Within r2SCAN, rock salt lithium chloride is found to have a static dielectric constant of 12.0. As measured, LiCl (Fm-3m) has a static permittivity of 11.95 (tabulated).
Within PBE, spinel CdCr2O4 (Fd-3m) is found to have a static dielectric constant of 12.1.
Within HSE06+D3, wolframite-type nickel tungstate (remark: D3 may have made this false) is found to have a static dielectric constant of 14.2. Experiment gives it a static permittivity of 13.3 (wolframite, ceramic, at microwave frequency).
Within HSE06+D3, spinel cadmium indium sulfide is found to have a static dielectric constant of 11.7. In experiments on it, the static permittivity is 17.
Within r2SCAN, 1:2 ordered perovskite barium magnesium tantalate is found to have a static dielectric constant of 27.1. In the lab, it shows a static permittivity of 24.2 (ceramic, at microwave frequency).
Within PBE+D3, rock-salt AgCl (Fm-3m) is found to have a static dielectric constant of 11.9. Measurements on it find a static permittivity of 11.2 (293 K, at 10 kHz).
cubic scandium fluoride was studied in PBE+D3, where its static dielectric constant equals 8.6.
green phase BaSm2CuO5 was studied in revPBE+D3, where its static dielectric constant equals 22.6. Measurements on BaSm2CuO5 (Pnma) find a static permittivity of 16.5 (at 9.9 GHz).
ZrSiO4 (zirconium silicate) (I41/amd) was studied in HSEsol, where its static dielectric constant equals 11.6. Experimentally, ZrSiO4 (I41/amd) has a static permittivity of 12 (tetragonal).
Within HSEsol, NdScO3 (Pnma) is found to have a static dielectric constant of 21.8. As measured, it has a static permittivity of 27 (perovskite, polycrystal).
rhombohedral antimony telluride (R-3m) was studied in HSE06, where its static dielectric constant equals 145.0. Measurements on it find a static permittivity of 36.5 (trigonal, along c).
BaTi5O11 (barium pentatitanate) (P21/c) was studied in r2SCAN, where its static dielectric constant equals 49.3. As measured, it has a static permittivity of 42 (ceramic, microwave frequency, sintered at 1120 C).
CaO (calcium oxide) was studied in B3LYP, where its static dielectric constant equals 14.6. In experiments on CaO (Fm-3m), the static permittivity is 12 (NaCl type).
normal spinel magnesium aluminate was studied in revPBE+D3, where its static dielectric constant equals 8.2. In experiments on it, the static permittivity is 8.4 (spinel, single crystal, 100 Hz to 100 kHz).
SrGa2S4 (strontium thiogallate) (Fddd) was studied in RPBE, where its static dielectric constant equals 10.3. Experiment gives SrGa2S4 (Fddd) a static permittivity of 14 (orthorhombic).
Pb4FeSb6S14 (P21/c) was studied in r2SCAN+rVV10, with PBEsol+U's ε∞, where its static dielectric constant equals 45.6. As measured, it has a static permittivity of 50 (jamesonite, 295 K, at 24 GHz).